Calculated properties

| Crystal | Space group | Case | Method | Result | experimental value |
|---|---|---|---|---|---|
| hcp Pd | P6$_3$/mmc | - | MEAM (force field) | lowest ω$_{opt}$(Γ) (< 0 if imaginary) 86.22 cm-1 | - |
| Nb$_3$VO$_{10}$ | P1 | - | PET-OMAD-S (machine-learned potential) | volume per atom 11.6 Å^3/atom | - |
| NbMnRuGa | F$\bar{4}$3m | -3% biaxial strain parallel to (001) | r²SCAN+rVV10 | volume per atom 13.7 Å^3/atom | - |
| U2N2S | P-3m1 | - | HSE03 | maximum site-projected spin moment 1.938 μB | ordered moment 1.4 μB (for U, at 4 K, by neutron diffraction) |
| C$_7$H$_4$Br$_2$S | P2$_1$/m | - | rVV10 | calculated smallest direct gap 1.204 eV | - |
| CoRh$_4$Ni$_2$Cu | P4mm | - | PBEsol | average DOS within approximately ±0.2 eV of the Fermi level 1.531 states/eV per atom; degree of spin polarisation around E$_F$ 2.66 %; arithmetic mean of the Voigt and Reuss shear moduli 111.9 GPa; polycrystalline Young's modulus (Hill) 290.8 GPa; second-order elastic constant C$_{11}$ 408.3 GPa; second-order elastic constant C$_{12}$ 132.0 GPa | - |
| BaZn$_2$ | C2/c | - | PBEsol | formation enthalpy -0.18 eV atom⁻¹ | - |
| WOBrCl3 | P1 | - | HSE06 | calculated VBM–CBM gap 2.33 eV | - |
| V$_9$Nb$_2$ | C2/m | under 3 GPa pressure | vdW-DF3-opt2 | average DOS within approximately ±0.4 eV of the Fermi level 1.580 states/eV per atom | - |
| Hg2AlBi5 | Cm | on the lattice of Hg2InBi5 | BEEF-vdW | average DOS within approximately ±0.2 eV of the Fermi level 0.475 states/eV per atom | - |
| Zn$_2$InSb$_2$ | I4/mmm | -1.2% biaxial strain parallel to (110) | r2SCAN | average DOS within approximately ±0.2 eV of the Fermi level 0.314 states/eV per atom; ΔE vs. the undeformed cell 0.394 meV per atom; mean in-plane normal stress in the tension-positive convention -0.222 GPa | - |
| In$_4$Al$_2$PSb$_5$ | P3m1 | - | PBEsol | formation enthalpy -0.06 eV atom⁻¹ | - |